{"formula": "bcc Fe", "sg": "#229", "case": "(111) biaxial strain, ε = +1.5%", "xc": "PBEsol", "mean density of states in a window of roughly ±0.2 eV centred on E_F [states/eV per atom]": 0.948, "Fermi velocity averaged over the Fermi surface [10⁵ m/s]": 4.076, "spin polarization around the Fermi energy [%]": 44.83, "largest local magnetic moment (spin contribution) [μ_B]": 2.122, "mean in-plane normal stress in the tension-positive convention [GPa]": 6.024, "expt.": "unstrained Fe (Im-3m): ordered moment 2.2 μB (for Fe, polarized neutron diffraction)"}
{"formula": "ordered SnMoS3.5Se0.5", "sg": "#156", "xc": "LDA", "remark": "doubtful: it includes the strain energy of another functional's geometry", "formation energy [eV per atom]": -0.51}
{"formula": "Pt-Cd-Pb compound PtCdPb", "sg": "#216", "xc": "SevenNet-l3i5 (machine-learned potential)", "volume per atom [A^3/atom]": 24.8}
{"formula": "GeC", "sg": "#8", "case": "uniaxial [010] strain of -1.2%", "xc": "PBEsol", "calculated band-gap energy [eV]": 0.00}
{"formula": "Li2CaSi", "sg": "P4/mmm", "case": "P4/mmm order with 67% unlike pairs", "xc": "PBE", "volume per atom [A^3/atom]": 21.3}
{"formula": "Pr-Ni-Ga compound Pr2NiGa7", "sg": "#99", "xc": "PBE", "volume per atom [A^3/atom]": 19.6}
{"formula": "hexagonal ZnTe", "sg": "#186", "xc": "LDA", "calculated band-gap energy [eV]": 1.13, "expt.": "ZnTe (P63mc): band gap 2.3 eV (nanostructure, micro-photoluminescence of single nanowires at room temperature)"}
{"formula": "zirconium tin selenide ZrSnSe4", "sg": "#65", "xc": "PBEsol", "volume per atom [A^3/atom]": 26.6}
{"formula": "lithium palladium iodide Li2PdI6", "sg": "#139", "xc": "PBE", "mean density of states in a window of roughly ±0.2 eV centred on E_F [states/eV per atom]": 0.082}
{"formula": "Pt-Cu compound PtCu", "sg": "#123", "xc": "PBEsol", "lattice constant a [Å]": 2.728, "length of lattice vector c [Å]": 3.569, "D_calc [g/cm³]": 16.17, "mean nearest-neighbor separation [Å]": 2.628, "shortest Pt–X distance (X in the first shell) [Å]": 2.628, "maximum distance from Pt to its first-shell neighbors [Å]": 2.728, "expt.": "PtCu (hongshiite, R-3m): density 15.75 g/cm³"}
{"formula": "L10 NiFe", "sg": "P4/mmm", "xc": "AM05", "net magnetic moment μ [μB per atom]": 1.58, "expt.": "Fe0.5Ni0.5 (alloy, Fm-3m): saturation moment per atom 1.65 μB (magnetisation)"}
{"formula": "ordered TiGe0.5Si1.5", "sg": "#5", "xc": "PBEsol", "volume per atom [A^3/atom]": 14.2}
{"formula": "Sn2CGe", "sg": "#31", "xc": "MACE-MPA-0 (machine-learned potential)", "modulus of rigidity (Hill average) [GPa]": 32.23, "VRH-averaged elastic modulus E [GPa]": 85.02}
{"formula": "MoSeTe", "sg": "#186", "xc": "TPSS", "remark": "doubtful: it includes the strain energy of another functional's geometry", "formation energy [eV per atom]": -0.45}
{"formula": "yttrium gallium nitride YGa2N3", "sg": "#164", "xc": "MACE-MPA-0 (machine-learned potential)", "remark": "without LO-TO splitting", "top zone-centre optical mode [1/cm]": 551}
{"formula": "CaPbTi2O6", "sg": "I4mm", "xc": "PBE", "lattice constant a [Å]": 5.374, "length of lattice vector c [Å]": 9.279, "D_calc [g/cm³]": 5.441, "mean nearest-neighbor separation [Å]": 1.975, "d_min(Pb–any atom) [Å]": 2.493}